Simulation summary

RPBE run on rutile iridium oxide (100), thickness t = 11.4 Å finished: work function = 6.00 eV
PBE+D3(BJ) run on 1T-TaSe2 (P-3m1), sheet, 3 layers finished: work function = 4.75 eV [experiment: TaSe2 (P63/mmc): work function = 5.5 eV (film, 4 layers, in-situ ultraviolet photoemission)]